URuGa [P31m], neutral missing ruthenium atom (next to 3 Ga and 6 U), 27-atom cell; r2SCAN; density of states within about 0.4 eV of the Fermi level: 1.087 states/eV per atom; spin polarisation near the Fermi level: 25.86 %; largest spin moment on one atom: 1.749 μB
SnPt2STe4Se [Cm]; PET-MAD-S 1.6 (machine-learned potential) (remark: doubtful: it includes the strain energy of another functional's geometry); energy of formation: -0.35 eV per atom
YScN2(001) slab [I4_1/amd], 13.9 Å film; LDA; work function: 3.63 eV
Y2LuScO6 [P-6m2], substitutional nitrogen on the oxygen site (next to 3 Lu), 1 in 18; HSE06 (remark: doubtful: it includes the strain energy of another functional's geometry); substitution energy: 5.54 eV
YCuS2(100) slab [Pnma], 13.3 Å film; HSE06; computed smallest direct gap: 2.923 eV
AuInSn [F-43m], (110) surface, 9.3 Å film; PBEsol (remark: doubtful); work function: 4.32 eV
Ti2MoPt [P4/mmm]; LDA; density of states within about 0.4 eV of the Fermi level: 0.729 states/eV per atom
Ta3W(0001) slab [R-3m], 4.7 Å film; r2SCAN; work function: 3.64 eV
A15 Cr3Rh [Pm-3n], Ni substituting for Rh, 1 in 8; rev-vdW-DF2; density of states within about 0.4 eV of the Fermi level: 1.431 states/eV per atom
YS2 [C2/m]; HSE06; computed smallest direct gap: 3.150 eV
Hf2NiGeSi(010) slab [C2/m], 7.7 Å film; BEEF-vdW; work function: 4.51 eV
Au4Ag(110) slab [C2/m], 10.3 Å film; PBEsol; surface energy: 1.28 J/m²
BaLa2ZnO5 [I4/mcm], substitutional cadmium on the zinc site, 1 in 4; HSEsol; computed widest gap near the Fermi level: 4.431 eV; computed gap between filled and empty levels: 4.431 eV [experiment: BaLa2ZnO5 (I4/mcm): optical gap = 4.7 eV (roughly, from a Tauc plot for an indirect gap, at an unstated temperature, by diffuse reflectance, on a powder)]
Y2NBi(100) slab [P4/nmm], 9.0 Å film; HSEsol (remark: doubtful: it includes the strain energy of another functional's geometry); surface energy: 1.15 J/m²
CuBSSe(010) slab [Cc], 10.8 Å film; BEEF-vdW; ionization potential: 5.45 eV
TiGa3O6 [R3]; HSE06 (remark: doubtful: the run may have ended in a false, metastable or unconverged electronic or spin state); computed band gap: 0.00 eV
CoPtNiSi3(11-20) slab [R3m], 7.4 Å film; r2SCAN (remark: doubtful: the cells may differ in a second way, such as a distortion that only some of them made, so their differences needn't come from the stated change); density of states within about 0.2 eV of the Fermi level: 0.499 states/eV per atom
Sr5Ca3Ni4 [P1]; vdW-DF-cx (remark: doubtful: it includes the strain energy of another functional's geometry); energy of formation: -0.01 eV per atom
Mn2Fe2Ni3 [I4mm]; TASK; density of states within about 0.4 eV of the Fermi level: 0.772 states/eV per atom; spin polarisation near the Fermi level: -48.05 %; largest spin moment on one atom: 3.363 μB
HfTaC2 [R-3m], substitutional zirconium on the tantalum site, 1 in 7; PET-OMat-S (machine-learned potential); substitution energy: -0.47 eV
Ti4GeC2P [P-6m2], neutral carbon self-interstitial, 32-atom cell; r2SCAN; density of states within about 0.4 eV of the Fermi level: 0.350 states/eV per atom
Heusler FeCo2Ge [Fm-3m]; rMS-RPBEl; largest spin moment on one atom: 3.035 μB
Ba2OTe [P4/nmm], Sb substituting for Te, 25% Sb; HLE16; net spin moment of the cell: 1 μB; largest spin moment on one atom: 0.344 μB
IrCoGa2(110) slab [P4/mmm], 6.3 Å film; r2SCAN+rVV10; work function: 4.83 eV